Calculated properties

With hybrid DFT (HSE06), we obtain for ScInGa$_{2}$O$_{6}$ (#164) a computed band gap of 3.81 eV.
When Fe2P (P-62m) is measured, the band gap is 0 eV (metallic, no gap). Calculations on hexagonal Fe$_{2}$P (FM) with vdW-DF-C09 yield a computed band gap of 0.00 eV.
Calculations on MgS (#186) (ε$_{biax}$ = -1.5% in the (0001) plane) with HSE06@PBE yield a computed band gap of 4.55 eV.
With hybrid DFT (HSE06), we obtain for Ta$_{3}$NbO$_{10}$ (#38) (+0.5% [100] uniaxial strain) a computed band gap of 4.17 eV.